compound & space group & system & experiment & method & remark & result \\
\hline
W$_3$S$_4$Se$_2$ & - & antimony at the selenium position in a sheet, 12.5% Sb & - & DFT-PBE & doubtful & work function φ 5.7 eV \\
InAlN2 & I-42d & (110) surface, 8.3 Å film & - & PW91 & - & ionisation energy 5.3 eV \\
alpha-cristobalite SiO$_2$ & - & - & volume = 14.40 Å³/atom (338 K, diffraction) & DFT-PBE & - & volume per atom 15 Å³ per atom \\
W3Mo & Cmmm & - & - & DFT (LDA) & - & volume per atom 15 Å³ per atom \\
Li$_2$TaNbO$_6$ & Amm2 & - & - & DFT-PBE & - & unit cell dimension a 5.674 angstrom; lattice parameter b 6.634 angstrom; c-axis length 7.631 angstrom \\
WIrO6 & P4/mmm & neutral W vacancy, 32-atom cell & - & DFT-PBE & - & mean radial shift ⟨Δr⟩ of the defect's first neighbours (negative if inward) 0.085 angstrom; largest displacement magnitude among host-lattice atoms 0.166 angstrom \\
brucite (MgH$_2$O$_2$) & - & 2D slab, 3 layers & - & rev-vdW-DF2 & - & cleavage energy E$_{cl}$ 0.5 J/m^2 \\
Zn$_3$Se$_2$S & Imm2 & - & - & DFT (r2SCAN) & - & ΔH$_{mix}$ relative to ZnSe (F-43m) and ZnS (F-43m) 6.025 meV/atom \\